Computed values

tetragonal YAuF6 (space group P422) by r2SCAN -> D_calc 5.68 g/cm^3, energy relative to competing phases 93 meV/atom, cohesive energy of the solid 4.34 eV/atom
orthorhombic ordered Sc0.25Ga0.75N (space group Pmn2_1) by r2SCAN -> D_calc 5.63 g/cm^3, energy relative to competing phases 33 meV/atom, cohesive energy of the solid 4.96 eV/atom
cubic RuGe (space group Pm-3m) by r2SCAN -> calculated energy band gap 0.00 eV; vs expt.: RuGe (B20 cubic, P213): band gap 0.15 eV (ceramic, electrical resistivity)
triclinic TlYbZnCl7 (space group P-1) by r2SCAN -> enthalpy of formation -1.64 eV/atom